{"formula": "molybdic oxide (MoO3)", "sg": "P6/mmm", "xc": "DFT-PBE", "V/N [Å³/atom]": 15.2, "observed": "MoO3 (Pnma): volume 12.68 Å³/atom (diffraction)"}